Simulation summary

crystal; symmetry; observed; method; result
Ca6MoO8; I4/mmm; -; r2SCAN+U; "elastic constant (C11) 219 GPa; elastic constant (C12) 64.0 GPa; elastic constant (C13) 57.4 GPa; elastic constant (C33) 205 GPa; elastic constant (C44) 64.3 GPa; elastic constant (C66) 79.3 GPa"
Ni(VO)2(PO4)2·4H2O; #87; -; r2SCAN+U; elastic constant (C16) 2.0 GPa
BaErAgS3; #12; -; r2SCAN; "elastic constant (C11) 106 GPa; elastic constant (C12) 35.0 GPa; elastic constant (C13) 41.1 GPa; elastic constant (C22) 112 GPa; elastic constant (C23) 45.5 GPa; elastic constant (C33) 103 GPa"
MgZrZnSn; #47; -; r2SCAN; "elastic constant (C44) 58.6 GPa; elastic constant (C55) 60.1 GPa; elastic constant (C66) 66.4 GPa"
MgTiPd2Bi2; I-42d; -; r2SCAN; "elastic constant (C11) 132 GPa; elastic constant (C12) 78.6 GPa; elastic constant (C13) 75.9 GPa; elastic constant (C33) 135 GPa; elastic constant (C44) 42.2 GPa; elastic constant (C66) 37.6 GPa"
Ba2CaS3; Immm; -; r2SCAN+rVV10; "elastic constant (C44) 21.2 GPa; elastic constant (C55) 45.7 GPa; elastic constant (C66) 21.2 GPa"
RhPtSn2; #164; -; r2SCAN; "elastic constant (C11) 187 GPa; elastic constant (C12) 137 GPa; elastic constant (C13) 100 GPa; elastic constant (C33) 282 GPa; elastic constant (C44) 81.9 GPa; elastic constant (C14) 3.0 GPa"
SrCa14Mg; #123; -; r2SCAN; "elastic constant (C11) 34.8 GPa; elastic constant (C12) 2.1 GPa; elastic constant (C13) 15.9 GPa; elastic constant (C33) 20.3 GPa; elastic constant (C44) 17.8 GPa; elastic constant (C66) 4.7 GPa"
Mg4Pt2Au; R-3m; -; r2SCAN; "elastic constant (C11) 150 GPa; elastic constant (C12) 77.2 GPa; elastic constant (C13) 62.5 GPa; elastic constant (C33) 142 GPa; elastic constant (C44) 35.6 GPa; elastic constant (C14) -1.6 GPa"
Hf4Mn2In5; P2/m; -; r2SCAN; elastic constant (C46) 4.3 GPa
Ca2PtZn2; C2/m; -; r2SCAN; elastic constant (C46) 2.2 GPa
CsCl-type TmZn; -; C11 103 GPa (300 K), C12 55.23 GPa (300 K), C44 52.2 GPa (300 K); r2SCAN; "elastic constant (C11) 107 GPa; elastic constant (C12) 54.6 GPa; elastic constant (C44) 56.3 GPa"